Crystal  Symmetry  Case  observed  Theory  Remark  Result
AgSiP  R3m  -  -  r2SCANh  -  theoretical direct band gap 1.798 eV
Heusler alloy TiRu<sub>2</sub>Ge  -  -  -  r2SCAN meta-GGA  doubtful: the gap is so narrow that the bands may be crossed or inverted  theoretical direct band gap 0.397 eV
scandium indium selenide (ScInSe<sub>2</sub>)  P6<sub>3</sub>/mmc  ε<sub>biax</sub> = +1% in the (0001) plane  -  HSE06 hybrid DFT  -  theoretical direct band gap 1.665 eV; strain energy per atom 1.386 meV per atom; avg. in-plane stress (+ = tension) 0.859 GPa
scandium thallium indium chloride (ScTl<sub>2</sub>InCl<sub>6</sub>)  R3  -  -  HSE06 hybrid DFT  -  theoretical direct band gap 3.746 eV
SrMg3SnN4  Cm  +2.25% biaxial strain in the (001) plane, other dimensions held  -  HSE06 hybrid DFT  -  theoretical direct band gap 1.998 eV; strain energy per atom 10.32 meV per atom; avg. in-plane stress (+ = tension) 4.952 GPa
CsBrF<sub>6</sub>  R-3m  -  -  HISS+SOC  -  theoretical direct band gap 5.827 eV
Sc2InN3  Immm  -1.6% biaxial strain in the (010) plane  -  HSE06 hybrid DFT  -  theoretical direct band gap 3.035 eV
ilmenite-type ZnTiO3  R-3  -  band gap 3.06 eV  HSE06 hybrid DFT  -  theoretical direct band gap 4.796 eV
MgCN2  P63/mmc  -  -  TASK  -  theoretical direct band gap 5.495 eV
Sr<sub>3</sub>STe<sub>2</sub>  P-3m1  -  -  MGGAC  -  theoretical direct band gap 3.152 eV
Ca<sub>4</sub>Mg<sub>2</sub>SbAsBi<sub>2</sub>  Cm  -  -  evGW0@r2SCAN  -  theoretical direct band gap 1.485 eV
ordered CdS<sub>0.625</sub>Te<sub>0.375</sub>  P3m1  -  -  M06-HF  -  theoretical direct band gap 5.404 eV
SbGaSe2Te  Cm  -  -  r2SCAN+D3(BJ)  doubtful: the gap is so narrow that the bands may be crossed or inverted  theoretical direct band gap 0.488 eV
rhombohedral LaAlO<sub>3</sub>  R-3c  uniaxial strain ε = -0.8% along [0001]  unstrained LaAlO3 (R-3c): band gap 5.6 eV (single crystal, optical measurement)  HISS  -  theoretical direct band gap 6.131 eV
ZrTe<sub>2</sub>S<sub>6</sub>  C2/m  -3% biaxial (001) strain at constant perpendicular cell length  -  rVV10  -  theoretical direct band gap 0.961 eV
pyrite-type SnN<sub>2</sub>  -  -  -  HSE12s  -  theoretical direct band gap 2.745 eV
MgGeN<sub>2</sub>  R-3m  -  MgGeN2 (Pna21): band gap 4.28 eV (film, optical transmittance)  r2SCANh  -  theoretical direct band gap 4.232 eV
indium scandium oxide (InScO<sub>3</sub>)  P6<sub>3</sub>/mmc  -  -  HSE06 hybrid DFT  -  theoretical direct band gap 3.946 eV
K<sub>2</sub>Sn<sub>2</sub>PSb  P3m1  -  -  optB86b-vdW  -  theoretical direct band gap 0.224 eV
ordered GaP<sub>0.8</sub>Sb<sub>0.2</sub>  Imm2  -  -  DD-r2SCANH  -  theoretical direct band gap 1.562 eV
barium selenide (BaSe<sub>3</sub>)  P4/mbm  -  BaSe3 (P-421m): smallest direct gap 1.7 eV (powder, optical absorption edge)  PBE0  -  theoretical direct band gap 2.401 eV
ordered In<sub>0.2</sub>Al<sub>0.8</sub>P  R3m  at the lattice parameters of InGa<sub>4</sub>P<sub>5</sub>  -  HSEsol  -  theoretical direct band gap 2.848 eV
BeO  P42/mnm  +4.5% biaxial strain in the (110) plane  unstrained BeO (P63mc): band gap 10.6 eV  r2SCAN meta-GGA  -  theoretical direct band gap 7.210 eV
zinc selenide (ZnSe)  -  uniaxial strain ε = +0.5% along [110]  unstrained ZnSe (F-43m): band gap 2.7 eV (bulk)  SCAN  -  theoretical direct band gap 1.830 eV
ordered Mg<sub>0.75</sub>Hg<sub>0.25</sub>S  Cmmm  -  -  HSEsol  -  theoretical direct band gap 1.054 eV
Cs2NaInBr4  P2/m  on the lattice of Cs2NaInI4  -  rSCAN  -  theoretical direct band gap 3.551 eV
indium gallium aluminum arsenide (In<sub>2</sub>Ga<sub>2</sub>AlAs<sub>5</sub>)  I-4m2  ε<sub>biax</sub> = +1.6% in the (001) plane  -  r2SCANh+SOC  -  theoretical direct band gap 1.078 eV; strain energy per atom 4.062 meV per atom; avg. in-plane stress (+ = tension) 1.614 GPa
rock-salt SrO  Fm-3m  -  smallest direct gap 5.79 eV (at X, at an unstated temperature, by optical measurements, on a single crystal)  LDA (VWN)  -  theoretical direct band gap 3.247 eV
rubidium mercury antimonide (Rb<sub>4</sub>HgSb<sub>2</sub>)  R-3m  -  -  WC  -  theoretical direct band gap 0.825 eV
Rb<sub>2</sub>MoO<sub>2</sub>S<sub>2</sub>  C2/c  -  -  HSE06 hybrid DFT  -  theoretical direct band gap 3.356 eV
ZnSiN2  R3m  -  -  DFT-LDA  -  theoretical direct band gap 0.912 eV
magnesium indium aluminum oxide (MgInAlO<sub>4</sub>)  R3m  -  -  DD-PBE0  -  theoretical direct band gap 5.478 eV